| compound | space group | case | observed | method | elastic Debye temperature [K] |
|---|---|---|---|---|---|
| InGa3Al2N6 | Cm | - | - | PET-MAD-S 1.6 (machine-learned potential) | 634.2 |
| GeS | Fm-3m | - | - | r2SCAN+rVV10 | 428.0 |
| Bi2Mg2Ca | P-3m1 | - | - | r2SCAN+D4 | 231.5 |
| AuInSb2 | P-4m2 | - | - | DFT (PBEsol) | 99.61 |
| body-centered cubic Ta | - | - | Debye temperature = 240 K (calorimetric, limit at 0 K) | DFT (PBEsol) | 261.4 |
| 8H-SiC | - | started as P63mc | SiC (3C, F-43m): Debye temperature = 1200 K (quoted as acoustic-phonon Debye temperature, approximate) | DFT (PBEsol) | 1146 |
| AlGaAs2 | P3m1 | - | - | r2SCAN meta-GGA | 369.8 |
| Al4As3Sb | Pmm2 | on the lattice of Ga4As3Sb | - | DFT (PBEsol) | 349.8 |
| Sn2LaKO6 | P4/mmm | - | - | r2SCAN meta-GGA | 539.7 |
| GaZnYO4 | R3m | - | - | DFT (PBE) | 466.8 |
| RuBi2 | Pnnm | on the lattice of RuSb2 | - | r2SCAN meta-GGA | 290.3 |
| AlGaInAs3 | P3m1 | - | - | DFT (PBEsol) | 304.2 |
| TiSiC2 | R3m | - | - | DFT (PBE) | 649.9 |
| L21 Co2MnGe | - | on the lattice of MnCo2Si | - | DFT (PBEsol) | 541.9 |
| AlGa2SbAs2 | I-4m2 | - | - | DFT (PBEsol) | 311.0 |
| Al5P4Sb | Imm2 | - | - | PET-MAD-S 1.6 (machine-learned potential) | 450.9 |
| Li2PtO2 | Immm | - | - | rev-vdW-DF2 | 372.5 |
| AgPtNb3W3 | Pmmm | - | - | DFT (PBEsol) | 271.7 |
| Sc2YN3 | P-3m1 | - | - | r2SCAN meta-GGA | 776.9 |
| ZnCd2MgO4 | P3m1 | - | - | DFT (PBEsol) | 303.7 |
| Zr2N2O | I4/mmm | - | - | DFT (PBE) | 391.5 |
| BiIn | Pmmn | - | BiIn (B10 tetragonal, P4/nmm): Debye temperature = 140 K (calorimetric, low-temperature limit) | PBE+D4 | 154.2 |
| wurtzite GaN | P63mc | - | Debye temperature = 636 K (wurtzite, 0 K, from elastic constants, derived from measured elastic constants) | DFT (PBE) | 610.0 |
| chalcopyrite MgSiAs2 | - | - | - | r2SCAN meta-GGA | 348.5 |
| AgNaCl2 | P4/mmm | - | - | DFT (PBEsol) | 218.7 |
| SnSiO4 | P-42_1m | - | - | DFT (PBEsol) | 721.7 |
| In2Ga4AlN7 | Imm2 | - | - | PET-OMat-S+D3(BJ) (machine-learned potential) | 541.9 |
| Ga2InPAs2 | P3m1 | - | - | r2SCAN meta-GGA | 327.0 |
| Ga2InP3 | I-4m2 | - | - | r2SCAN meta-GGA | 386.0 |
| GaSc3N4 | R-3m | - | - | DFT (PBE) | 715.2 |
| CaSr | R-3m | - | - | PET-OMat-S (machine-learned potential) | 152.3 |
| TaTiSi2 | P4/mmm | - | - | DFT (PBEsol) | 345.2 |